Relaxed structures from a DFT study of Mo on Zr's site in ZrSiO4 (I41/amd)

They can include metastable forms and reference structures, such as a clean host or a free molecule. Learned potentials proposed many of the starting structures, and made any amorphous part.

A periodic cell (MoO168Si42Zr41, charge +1, atomic moments summing to 0.9 μB), relaxed in r2SCAN with forces of up to 0.12 eV/Å left:
252
Lattice="-13.2452 0 5.988 -6.6226 -13.2452 0 3.3113 3.3113 14.9701" pbc="T T T"
O -4.601 -8.278 0.316
Si -3.311 -4.967 0.749
O -6.622 -12.754 1.163
O -6.623 -10.299 1.181
O -9.938 -12.807 1.824
O -3.315 -6.192 1.816
O -3.307 -3.749 1.823
Si -6.622 -11.544 2.249
Si -6.622 -5.012 2.248
Zr -3.312 -1.655 2.244
O -7.792 -8.279 2.556
O -5.455 -8.279 2.556
O -5.406 -1.67 2.666
O -1.216 -1.643 2.666
O -12.026 -11.584 3.319
O -7.845 -11.568 3.312
O -7.844 -4.988 3.312
O -5.4 -4.987 3.313
Zr -9.937 -11.593 3.741
Si -6.624 -8.278 3.71
Zr -9.935 -4.962 3.741
Zr -3.307 -4.963 3.74
Si -6.624 -1.663 3.742
O -9.906 -9.489 4.152
O -9.906 -7.067 4.152
O -3.341 -7.067 4.151
O -9.933 -2.875 4.169
O -3.31 -2.874 4.166
O -3.312 -0.437 4.166
O -13.259 -9.497 4.818
O -6.623 -9.494 4.772
O -13.258 -7.061 4.817
O -6.624 -7.061 4.772
O -6.623 -2.883 4.814
O -6.622 -0.441 4.812
O 0.001 -0.429 4.813
Zr -13.246 -11.593 5.24
Zr -6.622 -11.595 5.235
Si -9.929 -8.278 5.237
Zr -13.246 -4.965 5.24
Zr -6.622 -4.961 5.236
Si -9.934 -1.655 5.241
Si -3.311 -1.656 5.241
O -17.781 -11.585 5.67
O -15.34 -11.592 5.661
O -11.151 -11.583 5.661
O -8.714 -11.589 5.66
O -11.15 -4.975 5.661
O -8.712 -4.97 5.661
O -4.53 -4.968 5.661
O -2.092 -4.974 5.66
O -15.391 -8.278 6.323
O -11.157 -8.279 6.299
O -8.708 -8.278 6.307
O -4.541 -8.277 6.307
O -8.714 -1.656 6.314
O -4.531 -1.658 6.313
O -2.092 -1.655 6.313
O -11.156 -1.65 6.312
Si -16.556 -11.59 6.737
Si -9.933 -11.589 6.737
Zr -13.25 -8.278 6.727
Zr -6.624 -8.279 6.736
Si -9.931 -4.969 6.736
Si -3.31 -4.968 6.736
Zr -13.244 -1.651 6.743
Zr -6.622 -1.656 6.74
O -6.624 -10.367 7.149
O -13.25 -10.366 7.16
O -13.25 -6.185 7.158
O -6.616 -6.189 7.151
O -6.616 -3.751 7.163
O -13.243 -3.743 7.162
O -6.621 0.438 7.159
O 0 0.44 7.16
O -16.56 -10.364 7.803
O -9.932 -10.368 7.807
O -9.931 -6.189 7.807
O -3.311 -6.186 7.811
O -3.309 -3.75 7.812
O -9.934 -3.748 7.806
O -9.932 0.439 7.812
O -3.311 0.436 7.811
Si -13.245 -11.587 8.233
Si -6.623 -11.584 8.231
Zr -16.534 -8.278 8.229
Zr -9.933 -8.279 8.233
Zr -3.312 -8.278 8.234
Si -13.244 -4.965 8.234
Si -6.617 -4.972 8.234
Zr -9.931 -1.655 8.232
Zr -3.31 -1.655 8.234
O -12.028 -8.276 8.647
O -14.463 -8.276 8.656
O -7.839 -8.278 8.656
O -5.403 -8.276 8.657
O -7.84 -1.654 8.66
O -5.4 -1.658 8.66
O -1.221 -1.657 8.66
O -12.028 -1.643 8.653
O -18.646 -11.569 9.301
O -14.465 -11.586 9.306
O -12.026 -11.589 9.306
O -14.465 -4.969 9.305
O -12.025 -4.966 9.307
O -7.838 -4.973 9.305
O -5.399 -4.973 9.316
O -1.22 1.662 9.305
O 1.219 1.662 9.304
Zr -16.553 -11.594 9.729
Si -13.239 -8.276 9.729
Si -6.621 -8.277 9.732
Zr -9.933 -4.968 9.726
Zr -3.31 -4.967 9.731
Si -6.62 -1.656 9.733
Si -0.001 -1.656 9.732
Si -13.244 -1.65 9.731
Zr -3.312 1.655 9.731
O -16.585 -9.489 10.139
O -9.936 -9.498 10.154
O -9.935 -7.06 10.153
O -3.312 -7.049 10.161
O -9.935 -2.875 10.153
O -3.311 -2.886 10.162
O -9.936 -0.436 10.156
O -3.311 -0.441 10.166
O -13.243 -9.496 10.801
O -6.616 -9.495 10.807
O -13.243 -7.057 10.802
O -6.62 -7.058 10.807
O -13.245 -2.87 10.802
O -6.619 -2.877 10.807
O -6.615 -0.438 10.808
O -0.007 -0.438 10.808
Zr -13.244 -11.588 11.228
Si -16.566 -8.278 11.225
Si -9.936 -8.279 11.228
Si -3.312 -8.269 11.231
Zr -13.242 -4.964 11.229
Zr -6.628 -4.967 11.232
Si -9.935 -1.657 11.228
Si -3.311 -1.665 11.231
Zr 0 1.656 11.227
O -17.777 -11.585 11.649
O -15.339 -11.581 11.649
O -11.148 -4.967 11.655
O -8.707 -4.966 11.653
O -4.528 -4.967 11.695
O -2.094 -4.967 11.697
O -4.53 1.655 11.654
O -2.091 1.656 11.654
O 2.09 1.655 11.654
O -15.343 -8.276 12.291
O -11.153 -8.277 12.304
O -8.716 -8.278 12.301
O -4.523 -8.248 12.317
O -11.153 -1.657 12.303
O -8.714 -1.658 12.3
O -4.523 -1.686 12.317
O -2.1 -1.686 12.317
Si -16.557 -11.586 12.724
Zr -13.246 -8.278 12.725
Zr -6.627 -8.281 12.728
Si -9.927 -4.966 12.726
Zr -13.246 -1.654 12.729
Zr -6.627 -1.652 12.728
Zr 0.005 -1.652 12.728
Si -3.311 1.659 12.725
Si -3.312 -4.967 12.758
O -13.246 -10.369 13.149
O -6.62 -10.37 13.151
O -13.249 -6.186 13.152
O -6.603 -6.189 13.156
O -13.249 -3.747 13.152
O -6.602 -3.745 13.156
O -6.62 0.436 13.15
O -0.004 0.435 13.152
O -16.559 -10.366 13.799
O -9.933 -10.374 13.805
O -9.92 -6.183 13.803
O -9.92 -3.75 13.803
O -9.932 0.44 13.797
O -3.311 0.435 13.799
O -3.312 -6.135 13.912
O -3.312 -3.799 13.913
Zr -9.935 -8.281 14.224
Zr -3.312 -8.3 14.227
Si -13.246 -4.967 14.225
Si -6.577 -4.967 14.22
Zr -9.933 -1.652 14.224
Zr -3.312 -1.635 14.227
Si -6.622 1.657 14.222
Si 0 1.656 14.223
O -14.468 -8.276 14.645
O -12.026 -8.277 14.649
O -7.841 -8.28 14.644
O -12.025 -1.655 14.649
O -7.84 -1.654 14.644
O -5.399 -8.274 14.653
O -5.398 -1.66 14.653
O -1.224 -1.661 14.653
O -14.462 -4.967 15.309
O -12.022 -4.967 15.295
O -7.787 -4.968 15.307
O -5.333 -4.967 15.287
O -7.842 1.657 15.297
O -5.402 1.652 15.296
O -1.221 1.651 15.296
O 1.221 1.661 15.296
Si -13.248 -8.277 15.719
Si -6.624 -8.278 15.719
Zr -9.93 -4.967 15.712
Mo -3.311 -4.967 15.719
Si -6.623 -1.656 15.719
Zr -9.934 1.656 15.72
Zr -3.312 1.651 15.726
O -9.933 -9.503 16.146
O -9.929 -7.058 16.142
O -9.928 -2.879 16.143
O -3.312 -0.491 16.132
O -9.933 -0.436 16.144
O -16.557 -9.493 16.154
O -3.311 -2.947 16.152
O -13.253 -9.495 16.794
O -13.249 -7.057 16.795
O -6.62 -7.053 16.786
O -13.247 -2.876 16.796
O -6.618 -2.881 16.786
O -6.626 -0.439 16.795
Si -9.933 -8.279 17.215
Zr -13.239 -4.967 17.222
Zr -6.646 -4.967 17.212
Si -9.933 -1.658 17.215
Zr -6.626 1.655 17.215
O -11.158 -4.968 17.637
O -8.72 -4.968 17.642
O -4.53 1.642 17.636
O -8.715 1.656 17.643
O -11.153 -8.278 18.287
O -15.345 -8.248 18.305
O -11.152 -1.657 18.288
O -8.714 -1.661 18.289
Zr -13.241 -8.281 18.715
Si -9.944 -4.968 18.714
Si -9.936 1.652 18.714
O -13.264 -6.188 19.143
O -13.264 -3.745 19.144
O -6.625 2.875 19.137
O -9.935 0.438 19.791
O -9.935 2.875 19.787
Si -13.29 -4.966 20.208
O -12.028 -1.654 20.632

A periodic cell (MoO64Si16Zr15, charge -1, atomic moments summing to 2.8 μB), relaxed in r2SCAN with forces of up to 0.16 eV/Å left:
96
Lattice="6.6226 -6.6226 5.988 6.6226 6.6226 5.988 -6.6226 -6.6226 5.988" pbc="T T T"
O -1.237 -1.662 2.68
O 1.211 -1.662 2.669
Si -0.011 -1.658 3.738
Zr 3.303 1.662 3.736
O 3.316 -2.874 4.167
O 3.29 -0.437 4.166
O -0.007 -2.878 4.81
O -0.006 -0.432 4.797
Zr -0.011 -4.975 5.233
Si 3.288 -1.655 5.243
O -4.53 -4.988 5.655
O -2.097 -4.963 5.663
O 2.079 -4.972 5.662
O 4.513 -4.971 5.654
O 4.523 1.642 5.659
O 2.083 1.655 5.66
O 2.058 -1.668 6.302
O 4.469 -1.635 6.351
Si -3.319 -4.972 6.733
Si 3.302 -4.97 6.731
Zr -0.024 -1.656 6.733
Mo 6.512 -1.557 6.732
Si 3.306 1.649 6.731
Zr 6.616 4.979 6.736
O -0.001 -6.181 7.149
O 6.596 -3.746 7.079
O 6.592 0.489 7.114
O 6.619 -6.186 7.177
O -0.012 -3.749 7.163
O 6.62 2.895 7.163
O -3.327 -6.193 7.804
O 3.308 -6.19 7.805
O -3.301 -3.761 7.813
O 3.293 -3.756 7.808
O 3.312 0.433 7.807
O 3.301 2.871 7.804
Zr -3.315 -8.281 8.227
Zr 3.298 -8.281 8.239
Si -0.005 -4.972 8.229
Si 6.611 -4.918 8.2
Zr 3.321 -1.662 8.233
Si 6.611 1.669 8.226
O 1.215 -8.255 8.609
O -1.232 -8.235 8.631
O -1.213 -1.657 8.643
O 1.226 -1.658 8.661
O 5.446 -1.7 8.678
O 7.977 -1.659 8.88
O -1.223 -4.997 9.302
O 1.217 -4.971 9.296
O 5.396 -4.939 9.291
O 7.829 -4.916 9.29
O 7.832 1.641 9.299
O 5.39 1.665 9.299
Si 0 -8.317 9.696
Zr 3.31 -4.975 9.728
Si -0.002 -1.665 9.725
Zr 9.938 1.641 9.724
Zr 3.292 1.655 9.731
Si 6.651 -1.667 9.76
O 3.247 -9.497 10.166
O 3.272 -7.061 10.163
O 3.305 -2.88 10.155
O 10.012 -2.896 10.18
O 3.329 -0.444 10.152
O 9.999 -0.427 10.178
O -0.011 -9.644 10.574
O 0.036 -7.111 10.776
O -0.01 -2.891 10.792
O 6.589 -2.882 10.845
O -0.01 -0.456 10.811
O 6.572 -0.434 10.824
Zr -0.01 -11.577 11.215
Zr -0.005 -4.987 11.216
Zr 6.611 -4.966 11.22
Si 3.306 -1.66 11.227
Si 9.953 -1.66 11.226
Si 3.251 -8.277 11.254
O 2.087 -4.957 11.647
O 4.522 -4.975 11.648
O 4.519 -8.287 12.276
O 2.081 -1.656 12.29
O 4.517 -1.665 12.304
O 8.713 -1.66 12.275
O 11.151 -1.658 12.324
O 2.079 -8.262 12.376
Si 3.303 -4.968 12.723
Zr 6.612 -1.657 12.721
O 6.615 -6.195 13.117
O 6.615 -3.756 13.169
O 3.303 -6.18 13.798
O 3.306 -3.745 13.792
Zr 3.288 -8.278 14.226
Si 6.615 -4.997 14.215
O 7.852 -5.055 15.261
O 5.383 -5.045 15.265

A periodic cell (MoO64Si16Zr15, charge +2), relaxed in HSE06 with forces of up to 0.12 eV/Å left:
96
Lattice="6.6226 -6.6226 5.988 6.6226 6.6226 5.988 -6.6226 -6.6226 5.988" pbc="T T T"
O -1.211 -1.657 2.657
O 1.211 -1.656 2.658
Si 0 -1.657 3.742
Zr 3.31 1.654 3.742
O 3.355 -2.874 4.174
O 3.355 -0.439 4.173
O 0 -2.868 4.827
O 0 -0.445 4.827
Zr 0 -4.974 5.236
Si 3.387 -1.656 5.236
O -4.543 -4.952 5.665
O -2.102 -4.966 5.653
O 2.102 -4.966 5.652
O 4.543 -4.952 5.665
O 4.544 1.638 5.666
O 2.102 1.653 5.652
O 2.196 -1.656 6.338
O 4.698 -1.656 6.289
Si -3.316 -4.963 6.736
Si 3.316 -4.963 6.736
Zr 0 -1.656 6.72
Mo 6.623 -1.656 6.737
Si 3.317 1.65 6.736
Zr 6.623 4.966 6.752
O 0 -6.186 7.142
O 6.623 -6.084 7.134
O 6.623 2.77 7.134
O 0 -3.744 7.153
O 6.623 -3.582 7.183
O 6.623 0.268 7.183
O -3.313 -6.177 7.819
O 3.313 -6.177 7.819
O -3.327 -3.736 7.806
O 3.327 -3.736 7.806
O 3.327 0.423 7.806
O 3.313 2.864 7.819
Zr -3.306 -8.28 8.233
Zr 3.306 -8.28 8.234
Si 0 -4.97 8.22
Si 6.623 -4.892 8.236
Si 6.623 1.579 8.236
Zr 3.272 -1.656 8.265
O 5.464 -1.657 8.53
O 7.782 -1.657 8.53
O -1.21 -1.657 8.647
O 1.21 -1.657 8.647
O -1.209 -8.279 8.691
O 1.21 -8.279 8.691
O -1.207 -4.98 9.312
O 1.208 -4.98 9.312
O 5.406 -4.925 9.298
O 7.84 -4.925 9.298
O 5.405 1.612 9.297
O 7.841 1.612 9.298
Zr 3.313 -4.968 9.731
Si 0 -1.656 9.73
Si 6.623 -1.657 9.701
Zr 3.313 1.655 9.729
Zr 9.934 1.655 9.728
Si 0 -8.279 9.759
O 3.324 -2.864 10.148
O 9.922 -2.864 10.147
O 3.324 -0.449 10.148
O 9.922 -0.449 10.148
O 3.269 -9.497 10.162
O 3.269 -7.062 10.161
O 0 -2.866 10.813
O 6.623 -2.866 10.768
O 0 -0.447 10.813
O 6.623 -0.447 10.768
O 0 -9.437 10.93
O 0 -7.121 10.93
Zr 0 -11.63 11.195
Si 3.236 -8.279 11.223
Zr 6.623 -4.962 11.226
Zr 0 -4.928 11.196
Si 3.313 -1.656 11.24
Si 9.933 -1.657 11.24
O 4.521 -4.97 11.641
O 2.08 -4.984 11.654
O 1.925 -8.279 12.276
O 4.427 -8.28 12.326
O 2.087 -1.656 12.306
O 4.531 -1.656 12.317
O 8.716 -1.656 12.317
O 11.158 -1.656 12.306
Si 3.307 -4.973 12.724
Zr 6.623 -1.657 12.723
O 6.623 -6.192 13.142
O 6.623 -3.749 13.131
O 3.296 -6.2 13.793
O 3.31 -3.758 13.807
Si 6.623 -4.966 14.209
Zr 3.351 -8.279 14.253
O 5.415 -4.955 15.301
O 7.831 -4.955 15.301

A periodic cell (MoO64Si16Zr15, charge +1, net moment 1 μB), relaxed in HSE06 with forces of up to 0.17 eV/Å left:
96
Lattice="6.6226 -6.6226 5.988 6.6226 6.6226 5.988 -6.6226 -6.6226 5.988" pbc="T T T"
O -1.212 -1.654 2.658
O 1.213 -1.654 2.66
Si 0 -1.654 3.742
Zr 3.309 1.654 3.742
O 3.328 -2.869 4.168
O 3.328 -0.438 4.168
O 0 -2.865 4.826
O 0 -0.441 4.824
Zr 0 -4.964 5.228
Si 3.356 -1.653 5.241
O -4.529 -4.966 5.662
O -2.093 -4.967 5.658
O 2.094 -4.967 5.658
O 4.529 -4.966 5.661
O 2.095 1.661 5.657
O 4.53 1.658 5.662
O 2.144 -1.654 6.327
O 4.602 -1.653 6.308
Si -3.309 -4.967 6.737
Si 3.31 -4.967 6.736
Mo 6.623 -1.656 6.735
Zr -0.001 -1.649 6.731
Si 3.31 1.659 6.736
Zr 6.624 4.97 6.742
O 0.001 -6.185 7.147
O 6.623 -6.131 7.145
O 6.622 2.822 7.142
O 0 -3.751 7.165
O 6.624 -3.676 7.165
O 6.622 0.363 7.167
O -3.309 -6.182 7.816
O 3.309 -6.182 7.815
O -3.31 -3.747 7.812
O 3.309 -3.747 7.811
O 3.311 0.44 7.811
O 3.309 2.875 7.814
Zr -3.312 -8.277 8.239
Zr 3.312 -8.277 8.243
Si 0 -4.974 8.233
Si 6.623 -4.921 8.233
Zr 3.288 -1.653 8.228
Si 6.623 1.611 8.229
O 5.461 -1.657 8.528
O 7.785 -1.657 8.527
O -1.209 -8.274 8.7
O 1.209 -8.274 8.699
O -1.214 -1.654 8.651
O 1.214 -1.654 8.65
O -1.209 -4.991 9.322
O 1.21 -4.991 9.322
O 5.407 -4.947 9.305
O 7.839 -4.948 9.306
O 5.407 1.643 9.303
O 7.838 1.643 9.303
Zr 3.317 -4.968 9.732
Si 0 -1.652 9.73
Si 6.623 -1.655 9.69
Zr 3.315 1.661 9.73
Zr 9.93 1.66 9.729
Si 0 -8.275 9.772
O 3.339 -2.862 10.139
O 9.907 -2.862 10.139
O 3.341 -0.445 10.139
O 9.905 -0.446 10.139
O 3.295 -9.493 10.157
O 3.295 -7.059 10.157
O 0 -2.867 10.808
O 6.624 -2.863 10.763
O 0 -0.44 10.811
O 6.623 -0.445 10.762
O 0 -9.439 10.931
O 0 -7.111 10.934
Zr 0.001 -11.61 11.229
Si 3.267 -8.276 11.228
Zr 6.62 -4.968 11.224
Zr 0 -4.94 11.228
Si 3.321 -1.654 11.228
Si 9.924 -1.654 11.229
O 2.091 -4.964 11.65
O 4.527 -4.961 11.645
O 2.021 -8.276 12.295
O 4.478 -8.277 12.315
O 2.097 -1.654 12.296
O 4.535 -1.653 12.312
O 8.711 -1.654 12.314
O 11.148 -1.654 12.297
Si 3.312 -4.963 12.724
Zr 6.622 -1.653 12.727
O 6.623 -3.741 13.138
O 6.623 -6.178 13.153
O 3.311 -6.183 13.799
O 3.313 -3.748 13.803
Zr 3.334 -8.274 14.216
Si 6.623 -4.955 14.221
O 5.413 -4.937 15.31
O 7.832 -4.937 15.309

A periodic cell (MoO64Si16Zr15, net moment 2 μB), relaxed in HSE06 with forces of up to 0.23 eV/Å left:
96
Lattice="6.6226 -6.6226 5.988 6.6226 6.6226 5.988 -6.6226 -6.6226 5.988" pbc="T T T"
O -1.22 -1.656 2.668
O 1.221 -1.655 2.669
Si 0 -1.648 3.737
Zr 3.305 1.652 3.741
O 3.356 -2.869 4.17
O 3.336 -0.44 4.176
O 0 -2.855 4.83
O 0 -0.433 4.811
Zr 0 -4.956 5.243
Si 3.373 -1.657 5.253
O -4.519 -4.988 5.652
O -2.091 -4.964 5.664
O 2.092 -4.964 5.663
O 4.519 -4.987 5.65
O 2.096 1.654 5.656
O 4.529 1.664 5.658
O 2.14 -1.66 6.32
O 4.593 -1.657 6.341
Si -3.312 -4.971 6.735
Si 3.312 -4.971 6.734
Zr 0 -1.648 6.726
Si 3.313 1.656 6.735
Zr 6.624 4.989 6.733
Mo 6.623 -1.541 6.894
O -0.001 -6.171 7.141
O 6.621 -3.701 7.11
O 6.624 -6.153 7.163
O 0.001 -3.745 7.173
O 6.625 0.482 7.155
O 6.622 2.888 7.152
O -3.316 -6.183 7.818
O 3.316 -6.183 7.817
O -3.308 -3.754 7.812
O 3.308 -3.754 7.813
O 3.337 0.434 7.804
O 3.303 2.87 7.814
Zr -3.302 -8.278 8.237
Zr 3.302 -8.277 8.242
Si 0 -4.975 8.237
Si 6.623 -4.906 8.208
Zr 3.298 -1.658 8.229
Si 6.623 1.69 8.246
O 1.212 -8.221 8.65
O -1.214 -1.656 8.646
O 1.214 -1.656 8.646
O 7.813 -1.65 8.636
O 5.432 -1.641 8.636
O -1.212 -8.228 8.652
O -1.21 -5.003 9.32
O 1.212 -5.004 9.32
O 5.41 -4.927 9.299
O 7.836 -4.925 9.3
O 5.404 1.677 9.316
O 7.841 1.68 9.316
Si 0.001 -8.334 9.741
Zr 3.321 -4.97 9.731
Si 0 -1.666 9.729
Zr 3.296 1.653 9.732
Zr 9.949 1.653 9.729
Si 6.623 -1.646 9.752
O 3.319 -2.87 10.144
O 9.929 -2.871 10.144
O 3.335 -0.449 10.141
O 9.909 -0.449 10.142
O 3.266 -9.493 10.158
O 3.289 -7.061 10.164
O 0.007 -9.671 10.593
O 0 -2.891 10.795
O 6.62 -2.861 10.813
O -0.001 -0.462 10.817
O 6.627 -0.427 10.807
O -0.003 -7.195 10.922
Zr 0.001 -11.578 11.207
Si 3.25 -8.279 11.24
Zr 0 -4.982 11.229
Zr 6.62 -4.964 11.218
Si 3.315 -1.658 11.228
Si 9.931 -1.658 11.228
O 2.094 -4.958 11.646
O 4.527 -4.969 11.646
O 2.03 -8.276 12.328
O 4.482 -8.284 12.308
O 2.098 -1.655 12.3
O 4.531 -1.657 12.305
O 8.715 -1.661 12.306
O 11.147 -1.654 12.301
Si 3.31 -4.966 12.723
Zr 6.622 -1.65 12.748
O 6.622 -6.191 13.109
O 6.626 -3.755 13.162
O 3.285 -6.188 13.792
O 3.319 -3.751 13.802
Zr 3.324 -8.28 14.216
Si 6.623 -4.996 14.214
O 5.39 -5.057 15.264
O 7.857 -5.062 15.262

A periodic cell (MoO64Si16Zr15, charge -1, net moment 3 μB), relaxed in HSE06:
96
Lattice="6.6226 -6.6226 5.988 6.6226 6.6226 5.988 -6.6226 -6.6226 5.988" pbc="T T T"
O -1.221 -1.649 2.666
O 1.222 -1.649 2.666
Si 0 -1.65 3.731
Zr 3.318 1.662 3.741
O 3.323 -2.864 4.16
O 3.323 -0.435 4.159
O 0 -2.864 4.808
O 0 -0.435 4.809
Zr 0 -4.951 5.244
Si 3.344 -1.649 5.247
O -4.522 -4.967 5.65
O -2.094 -4.956 5.663
O 2.095 -4.956 5.663
O 4.522 -4.967 5.65
O 2.094 1.657 5.663
O 4.522 1.667 5.65
O 2.095 -1.649 6.3
O 4.53 -1.649 6.338
Si -3.315 -4.959 6.733
Si 3.316 -4.959 6.733
Zr 0 -1.649 6.722
Si 3.316 1.66 6.733
Zr 6.623 4.973 6.722
O 6.623 -3.757 7.15
O 0 -3.736 7.139
Mo 6.623 -1.649 7.074
O 6.623 0.459 7.149
O 0 -6.163 7.168
O 6.623 -6.188 7.17
O 6.623 2.89 7.171
O -3.314 -6.175 7.809
O 3.314 -6.175 7.81
O -3.321 -3.745 7.81
O 3.322 -3.745 7.81
O 3.32 0.447 7.81
O 3.315 2.876 7.809
Zr -3.302 -8.272 8.232
Zr 3.303 -8.272 8.233
Si 6.623 -4.962 8.23
Si 0 -4.941 8.233
Zr 3.302 -1.649 8.215
Si 6.623 1.664 8.23
O -1.217 -8.274 8.625
O 1.217 -8.274 8.625
O -1.213 -1.651 8.643
O 1.213 -1.651 8.643
O 5.375 -1.649 8.762
O 7.871 -1.649 8.762
O 5.409 -4.956 9.316
O 7.837 -4.956 9.316
O -1.23 -4.907 9.285
O 1.23 -4.907 9.285
O 5.409 1.656 9.316
O 7.837 1.656 9.316
Si 0 -8.272 9.732
Zr 3.305 -4.96 9.73
Si 0 -1.649 9.731
Zr 3.306 1.661 9.728
Zr 9.941 1.662 9.727
Si 6.623 -1.649 9.807
O 3.3 -9.487 10.148
O 3.3 -7.058 10.148
O 3.301 -2.868 10.151
O 9.946 -2.868 10.151
O 3.3 -0.431 10.151
O 9.946 -0.431 10.15
O 0 -9.581 10.647
O 0 -6.96 10.643
O 0 -2.866 10.805
O 0 -0.432 10.804
O 6.623 -2.875 10.853
O 6.623 -0.425 10.854
Zr 0 -11.532 11.216
Si 3.28 -8.272 11.235
Zr 0.001 -5.013 11.217
Zr 6.623 -4.97 11.233
Si 3.307 -1.649 11.222
Si 9.939 -1.649 11.222
O 2.101 -4.956 11.639
O 4.529 -4.966 11.652
O 2.094 -8.272 12.326
O 4.528 -8.272 12.288
O 2.098 -1.649 12.305
O 4.526 -1.649 12.294
O 8.72 -1.649 12.294
O 11.147 -1.649 12.305
Si 3.307 -4.962 12.721
Zr 6.623 -1.65 12.763
O 6.623 -6.186 13.129
O 6.623 -3.759 13.155
O 3.303 -6.176 13.798
O 3.308 -3.746 13.797
Zr 3.321 -8.272 14.202
Si 6.623 -4.98 14.221
O 5.393 -5.011 15.273
O 7.853 -5.011 15.273

A periodic cell (MoO64Si16Zr15, charge -2), relaxed in HSE06 with forces of up to 0.13 eV/Å left:
96
Lattice="6.6226 -6.6226 5.988 6.6226 6.6226 5.988 -6.6226 -6.6226 5.988" pbc="T T T"
O -1.228 -1.659 2.686
O 1.229 -1.66 2.685
Si 0.001 -1.663 3.742
Zr 3.324 1.67 3.742
O 3.314 -2.866 4.169
O 3.337 -0.435 4.159
O 0 -2.886 4.803
O 0 -0.447 4.821
Zr 0.002 -4.97 5.236
Si 3.329 -1.647 5.253
O -4.515 -4.98 5.649
O 4.516 -4.98 5.65
O 4.509 1.683 5.645
O -2.091 -4.956 5.666
O 2.091 -4.956 5.667
O 2.089 1.658 5.67
O 2.073 -1.641 6.291
O 4.495 -1.639 6.355
Si -3.314 -4.963 6.735
Si 3.314 -4.963 6.736
Zr 0.002 -1.655 6.739
Si 3.311 1.666 6.735
Zr 6.622 4.943 6.724
Mo 6.622 -1.798 6.93
O 6.623 -3.918 7.127
O 0 -3.747 7.121
O 6.623 0.487 7.069
O 6.624 -6.284 7.193
O 0 -6.176 7.194
O 6.623 2.905 7.201
O -3.302 -6.181 7.808
O 3.302 -6.182 7.808
O -3.341 -3.752 7.81
O 3.342 -3.751 7.81
O 3.296 0.463 7.821
O 3.321 2.883 7.809
Zr -3.304 -8.276 8.241
Zr 3.304 -8.276 8.237
Si 6.623 -5.054 8.245
Si 0 -4.932 8.239
Zr 3.345 -1.648 8.211
Si 6.623 1.625 8.203
O -1.217 -8.335 8.632
O 1.218 -8.335 8.633
O -1.218 -1.652 8.648
O 1.218 -1.652 8.649
O 5.358 -1.589 8.76
O 7.887 -1.59 8.76
O 5.407 -5.009 9.326
O 7.84 -5.009 9.325
O -1.247 -4.839 9.263
O 1.248 -4.838 9.264
O 5.411 1.627 9.306
O 7.834 1.627 9.305
Si 0 -8.239 9.737
Zr 3.3 -4.952 9.727
Si 0 -1.638 9.727
Zr 3.313 1.66 9.728
Zr 9.932 1.659 9.732
Si 6.623 -1.649 9.76
O 3.286 -7.059 10.147
O 3.31 -9.488 10.157
O 3.319 -2.865 10.157
O 9.927 -2.866 10.157
O 3.282 -0.42 10.167
O 9.964 -0.42 10.167
O 0 -6.824 10.448
O 0 -9.424 10.83
O 6.622 -2.885 10.813
O 0 -2.847 10.814
O 0.001 -0.41 10.79
O 6.622 -0.442 10.856
Si 3.295 -8.269 11.243
Zr -0.001 -4.995 11.235
Zr 6.623 -4.973 11.229
Si 3.31 -1.646 11.225
Si 9.936 -1.646 11.225
Zr 0 -11.531 11.257
O 2.114 -4.939 11.632
O 4.534 -4.965 11.657
O 2.129 -8.262 12.344
O 4.55 -8.263 12.28
O 2.103 -1.658 12.309
O 11.143 -1.658 12.308
O 4.529 -1.647 12.298
O 8.716 -1.647 12.297
Si 3.312 -4.957 12.723
Zr 6.624 -1.656 12.744
O 6.623 -3.757 13.13
O 6.623 -6.176 13.159
O 3.327 -6.159 13.809
O 3.302 -3.74 13.798
Zr 3.278 -8.27 14.202
Si 6.623 -4.952 14.228
O 5.402 -4.928 15.293
O 7.843 -4.928 15.293
